Crystal, Symmetry, Case, lab value, Theory, Result
dicalcium germanide, P6_3/mmc, at 8 GPa, -, PBEsol, a-axis lattice constant 4.880 Å; cell parameter along the c axis 6.447 Å; volumetric mass density 3.815 g cm⁻³; mean nearest-neighbour (NN) spacing 2.953 Å; smallest first-neighbour distance of calcium 2.818 Å; maximum first-shell Ca–neighbour separation r_max 3.246 Å
AlAsInP, Pmm2, biaxially strained by +2.4% in the (001) plane, -, PBE, a-axis lattice constant 4.207 Å; cell parameter along the b axis 4.237 Å; cell parameter along the c axis 5.702 Å; volumetric mass density 4.046 g cm⁻³; mean nearest-neighbour (NN) spacing 2.498 Å; smallest first-neighbour distance of phosphorus 2.445 Å
Se3TaTeW, P3m1, +1% uniaxial deformation along [1-100], -, rev-vdW-DF2, a-axis lattice constant 3.450 Å; cell parameter along the c axis 13.27 Å; volumetric mass density 8.911 g cm⁻³; mean nearest-neighbour (NN) spacing 2.609 Å; smallest first-neighbour distance of selenium 2.571 Å; maximum first-shell Se–neighbour separation r_max 2.589 Å
C6Si5Sn, P3m1, at 3 GPa, -, PBEsol, a-axis lattice constant 3.143 Å; cell parameter along the c axis 15.50 Å; volumetric mass density 4.148 g cm⁻³; mean nearest-neighbour (NN) spacing 1.888 Å; smallest first-neighbour distance of carbon 1.833 Å; maximum first-shell C–neighbour separation r_max 2.040 Å
BiCs2F6Hg, Fm-3m, at 3 GPa, -, PBEsol, a-axis lattice constant 9.354 Å; volumetric mass density 6.406 g cm⁻³; mean nearest-neighbour (NN) spacing 2.463 Å; smallest first-neighbour distance of cesium 3.309 Å; maximum first-shell Cs–neighbour separation r_max 3.309 Å; relative change in volume ΔV/V_0 -6.559 %
NiPSc, Pnma, -, -, PBE, a-axis lattice constant 6.335 Å; cell parameter along the b axis 3.740 Å; cell parameter along the c axis 7.086 Å
MoPZr, P-62m, biaxially strained by -1.6% in the (0001) plane, -, PBEsol, a-axis lattice constant 6.771 Å; cell parameter along the c axis 3.462 Å; volumetric mass density 7.906 g cm⁻³; mean nearest-neighbour (NN) spacing 2.548 Å; smallest first-neighbour distance of zirconium 2.687 Å; maximum first-shell Zr–neighbour separation r_max 2.962 Å
Hf2InLiO6, R3, -1% uniaxial deformation along [0001], -, PBEsol, a-axis lattice constant 5.386 Å; cell parameter along the c axis 14.29 Å; volumetric mass density 7.974 g cm⁻³; mean nearest-neighbour (NN) spacing 2.042 Å; smallest first-neighbour distance of oxygen 2.018 Å; maximum first-shell O–neighbour separation r_max 2.240 Å
Pd5NiGe3, Amm2, -, -, PBEsol, a-axis lattice constant 3.452 Å; cell parameter along the b axis 11.41 Å; cell parameter along the c axis 6.505 Å; volumetric mass density 10.48 g cm⁻³; mean nearest-neighbour (NN) spacing 2.454 Å; smallest first-neighbour distance of germanium 2.377 Å
arsenic pentafluoride, I4/m, at 0.5 GPa, -, PBE+D3(BJ), a-axis lattice constant 6.410 Å; cell parameter along the c axis 3.852 Å; volumetric mass density 3.565 g cm⁻³; mean nearest-neighbour (NN) spacing 1.760 Å; smallest first-neighbour distance of fluorine 1.727 Å; maximum first-shell F–neighbour separation r_max 1.926 Å
As2GaIn2N, P3m1, at 4.5 GPa, -, PBE, a-axis lattice constant 3.899 Å; cell parameter along the c axis 9.948 Å; volumetric mass density 5.872 g cm⁻³; mean nearest-neighbour (NN) spacing 2.353 Å; smallest first-neighbour distance of gallium 2.290 Å; maximum first-shell Ga–neighbour separation r_max 2.443 Å
FeB-type hafnium monosilicide, Pnma, biaxially strained by -2% in the (001) plane, "HfSi (Pnma): a = 6.889, b = 3.772, c = 5.223 Å (diffraction, on the paper's own axes); unstrained HfSi (FeB type, Pnma): density 10.27 g/cm³", PBE, a-axis lattice constant 6.759 Å; cell parameter along the b axis 3.716 Å; cell parameter along the c axis 5.303 Å; volumetric mass density 10.30 g cm⁻³; mean nearest-neighbour (NN) spacing 2.555 Å; smallest first-neighbour distance of silicon 2.439 Å